Computed values

Within r2SCAN, Rb2CaMgF6 [Fm-3m] is found to have a volume of 15 A^3/atom.
Hf3Sn2S5Se5 [P3m1] was studied in HSE06+D3(BJ), where its formation enthalpy equals -1.2 eV atom⁻¹.
BeCd3S4 [P-43m] was studied in SevenNet-0 (machine-learned potential), where its formation enthalpy equals -0.7 eV atom⁻¹.
Mo2CrMn3 [R-3m] (+1% biaxial strain in the (0001) plane) was studied in MS-PBEl, where its volume equals 12 A^3/atom.
NaLi3Cl3Br [Pm-3m] was studied in MACE-MPA-0+D3(BJ) (machine-learned potential), where its volume equals 19 A^3/atom.
Sc2O2BrI [P4mm] was studied in HSE06+D3(BJ), where its calculated lowest direct band-gap energy E_dir equals 3.988 eV.
Within LDA, ScInN2 [R-3m] (+1.6% biaxial strain in the (0001) plane) is found to have a strain energy of 8.298 meV/atom and a mean biaxial stress (tension positive) of 6.971 GPa.
RbCN [Pmmn] was studied in HSE06+BSE, where its electron–hole binding energy of the lowest direct excitonic state equals 3.328 eV, its lowest bright exciton energy equals 3.814 eV and its index of refraction n at a wavelength of 589 nm accounting for electron-hole attraction equals 1.538.
HfWCu4 [F-43m] was studied in PET-OMat-S (machine-learned potential), where its frequency of the lowest Γ-point optical mode (negative values denote imaginary frequencies) equals 105.1 cm^-1.
Nd2CuO4-type La2PdO4 was studied in HSE06, where its volume equals 15 A^3/atom. Experiment gives it a volume of 14.82 Å³/atom (diffraction).
Zr2CO [P4/mmm] was studied in RPA@PBEsol (remark: doubtful: it includes the strain energy of another functional's geometry), where its formation enthalpy equals -1.9 eV atom⁻¹.
ZrTiB4 [P6/mmm] was studied in PBEsol, where its ρ(300 K) equals 6 uOhm cm.
BaMgGa3 [I-4m2] was studied in MACE-MPA-0 (machine-learned potential), where its formation enthalpy equals -0.4 eV atom⁻¹.
Within HSEsol+SOC, Cs2AuCdI [P4/nmm] (at 2 GPa) is found to have a volume of 38 A^3/atom.
Within WC, MoRhCu2 [P4/mmm] (on the lattice of TiRhCu2) is found to have an average DOS within approximately ±0.2 eV of the Fermi level of 1.206 states/eV per atom and an average v_F of 2.962 10⁵ m/s.
CaFeOSe [P21] was studied in HSE06 (remark: doubtful: differences from other cells or methods may come from unequal k-meshes, smearings or other settings), where its largest local magnetic moment (spin contribution) equals 3.322 Bohr magnetons. In the lab, CaFeOSe (Cmc21) shows an ordered moment of 3.52 μB (for Fe, 5 K, powder neutron diffraction).
Within r2SCAN+rVV10, ZrCrAu8 [P4/m] (on the lattice of ZrTiAu8) is found to have an average DOS within approximately ±0.2 eV of the Fermi level of 0.378 states/eV per atom and a largest local magnetic moment (spin contribution) of 3.820 Bohr magnetons.
Within PBEsol, CaMgPt2Al [I-4m2] is found to have a frequency of the lowest Γ-point optical mode (negative values denote imaginary frequencies) of 94.29 cm^-1.
Within r2SCAN, TiIrAuCu [Pmmm] (on the lattice of TiIrRhCu) is found to have a calculated VBM–CBM gap of 0.0 eV.
Within MACE-MPA-0 (machine-learned potential), Lu2NO [R-3m] is found to have an elastic tensor component C44 of 128.9 GPa, a VRH Poisson's ratio of 0.221, a polycrystalline longitudinal sound velocity of 5.186 km/s, a transverse wave speed c_T in a polycrystalline solid of 3.103 km/s and a θ_D from the mean sound velocity of 434.9 K.
Mo3As [Pm-3n] was studied in HISS (remark: without LO-TO splitting), where its highest phonon wavenumber at q = 0 (without LO–TO splitting) equals 297 cm^-1.
Within HSE06, Sc3HfAl2C2 [P3m1] (on the lattice of Sc3HfSn2C2) is found to have an average DOS within approximately ±0.2 eV of the Fermi level of 0.386 states/eV per atom.
Within r2SCAN, Sc3As2 [R-3m] is found to have a volume of 23 A^3/atom. When Sc3As2 (Pnma) is measured, the volume is 20.49 Å³/atom (diffraction).
Within HSE06, InGaAl2Sb2As2 [Cm] (+2.4% uniaxial strain along [010]) is found to have a volume of 28 A^3/atom.